Calculated properties

scandium disilicide [Cmcm] by GAM (remark: doubtful: it relaxed to a cell whose proportions differ from the given one's by over 8%) → volume per atom 14 Å³ per atom; vs experiment: ScSi2 (P6/mmm): volume = 14.97 Å³/atom (diffraction)
In$_{3}$AuPt$_{2}$Y$_{3}$ [P$\bar{6}$2m] by r2SCAN meta-GGA → volume per atom 22 Å³ per atom
HgIrLi2 [I4/mmm] by AM05 → volume per atom 15 Å³ per atom
Au$_{8}$Fe$_{3}$ [C2/m], spin-unpolarized by r2SCAN+rVV10 → volume per atom 16 Å³ per atom
CuLi$_{7}$ [Fm$\bar{3}$m] by SevenNet-0 (machine-learned potential) → volume per atom 17 Å³ per atom
Pd$_{4}$SrO$_{8}$ [R$\bar{3}$m], (0001) biaxial strain, ε = -1.5% by BEEF-vdW → volume per atom 15 Å³ per atom
V2ReS2Se4 [P3m1] by rev-vdW-DF2 → volume per atom 20 Å³ per atom
Sn$_{4}$AuPd$_{2}$ [R$\bar{3}$m], at 2.5 GPa by PET-OMat-S (machine-learned potential) → volume per atom 22 Å³ per atom
Ag2MnF6 [C2/m] by PET-OMat-S (machine-learned potential) → volume per atom 14 Å³ per atom
Cd2HgS2Te [Cm], at 3 GPa by DFT-LDA → volume per atom 25 Å³ per atom
Si$_{2}$CO$_{6}$ [C2], (001) biaxial strain, ε = +1.5% by r2SCAN+D3(BJ) → volume per atom 10 Å³ per atom
Ga$_{2}$Ca$_{5}$N$_{4}$ [Cmce] by PET-OMat-S (machine-learned potential) → volume per atom 18 Å³ per atom